First-principles data

Crystal & Space group & System & Functional & Result & expt. \\
\hline
hexagonal Co$_{7}$Nd$_{2}$C$_{3}$ & No. 191 & - & DFT (PBE) & lattice constant a 5.061 Å; lattice constant c 12.55 Å & - \\
trigonal MoNbN$_{2}$ & No. 164 & (11$\bar{2}$0)-plane biaxial strain: +3% & DFT (PBEsol) & lattice constant a 2.919 Å; lattice constant c 5.886 Å; density 8.519 g/cm³; mean distance to the nearest neighbour 2.207 Å; shortest distance from Mo to its first shell of neighbours 2.196 Å; longest distance from Mo to its first shell of neighbours 2.207 Å & - \\
orthorhombic Ba2CdHgS4 & Pmn21 & - & DFT (PBEsol) & lattice constant a 4.158 Å; lattice constant b 7.308 Å; lattice constant c 14.01 Å; density 5.587 g/cm³; mean distance to the nearest neighbour 2.645 Å & - \\
YCu2PS2 & I4/mmm & - & DFT (PBEsol) & lattice constant a 3.837 Å; lattice constant c 16.19 Å; density 4.335 g/cm³; mean distance to the nearest neighbour 2.443 Å & - \\
BiSbS3 & - & sheet & DFT (PBE) & lattice constant a 3.987 Å; mean distance to the nearest neighbour 2.755 Å; height between the outermost atoms 6.579 Å; shortest distance from Bi to its first shell of neighbours 2.736 Å; longest distance from Bi to its first shell of neighbours 2.990 Å & - \\
monoclinic Ni$_{2}$PdCoSi$_{8}$ & No. 8 & (010)-plane biaxial strain: -0.8% & r2SCAN meta-GGA & lattice constant a 12.68 Å; lattice constant b 3.852 Å; lattice constant c 6.644 Å; density 5.264 g/cm³; mean distance to the nearest neighbour 2.308 Å; shortest distance from Si to its first shell of neighbours 2.278 Å & - \\
CsCl-type InPd & - & - & DFT (PBEsol) & lattice constant a 3.248 Å; density 10.72 g/cm³; mean distance to the nearest neighbour 2.813 Å & a = 3.246 Å (CsCl type) \\
orthorhombic Ni$_{2}$CrTb$_{2}$Tm & No. 62 & - & DFT (PBE) & lattice constant a 22.54 Å; lattice constant b 4.017 Å; lattice constant c 5.601 Å & - \\
K6MnTe4 & P63mc & no spin & DFT (PBEsol) & lattice constant a 10.72 Å; lattice constant c 8.240 Å; density 3.239 g/cm³; mean distance to the nearest neighbour 3.045 Å & K6MnTe4 (P63mc): a = 10.911, c = 8.387 Å (diffraction) \\
tetragonal In$_{2}$PAs & No. 115 & (001)-plane biaxial strain: -1.5% & DFT (PBE) & lattice constant a 4.227 Å; lattice constant c 6.168 Å; density 5.055 g/cm³; mean distance to the nearest neighbour 2.601 Å; shortest distance from In to its first shell of neighbours 2.586 Å; longest distance from In to its first shell of neighbours 2.648 Å & - \\
2H-WSe2 & P63/mmc & -4.5% biaxial strain in the (0001) plane & PBE+D3(BJ) & lattice constant a 3.133 Å; lattice constant c 13.03 Å; density 10.25 g/cm³; mean distance to the nearest neighbour 2.513 Å; shortest distance from Se to its first shell of neighbours 2.513 Å; longest distance from Se to its first shell of neighbours 2.513 Å & unstrained WSe2 (P63/mmc): a = 3.28 Å; unstrained WSe2 (hexagonal, P63/mmc): density 9.2 g/cm³ (298 K) \\
InGaN2 & P3m1 & - & DFT (PBE) & lattice constant a 3.398 Å; lattice constant c 11.12 Å; density 6.345 g/cm³; mean distance to the nearest neighbour 2.034 Å; shortest distance from Ga to its first shell of neighbours 1.948 Å; longest distance from Ga to its first shell of neighbours 2.051 Å & - \\
MnCoPtNi & Imma & -2% biaxial strain in the (001) plane & DFT (PBEsol) & lattice constant a 5.111 Å; lattice constant b 7.118 Å; lattice constant c 5.188 Å; density 12.94 g/cm³; mean distance to the nearest neighbour 2.546 Å; shortest distance from Pt to its first shell of neighbours 2.546 Å & - \\
trigonal SnSiGe$_{2}$ & No. 156 & - & DFT (PBEsol) & lattice constant a 4.115 Å; lattice constant c 13.53 Å; density 4.888 g/cm³; mean distance to the nearest neighbour 2.473 Å & - \\
monoclinic In$_{6}$Te$_{2}$Se$_{3}$S & No. 8 & (010)-plane biaxial strain: -4.5% & PBE+D3(BJ) & lattice constant a 16.40 Å; lattice constant b 4.238 Å; lattice constant c 12.04 Å; density 5.765 g/cm³; mean distance to the nearest neighbour 2.642 Å; shortest distance from S to its first shell of neighbours 2.515 Å & - \\
MoWSeS$_{2}$Te & - & freestanding sheet, uniaxial Δa/a$_{0}$ = +1.6%, with a the shortest lattice vector & DFT (PBEsol) & lattice constant a 3.316 Å; lattice constant b 5.614 Å; mean distance to the nearest neighbour 2.467 Å; height between the outermost atoms 3.422 Å; shortest distance from S to its first shell of neighbours 2.390 Å; longest distance from S to its first shell of neighbours 2.423 Å & - \\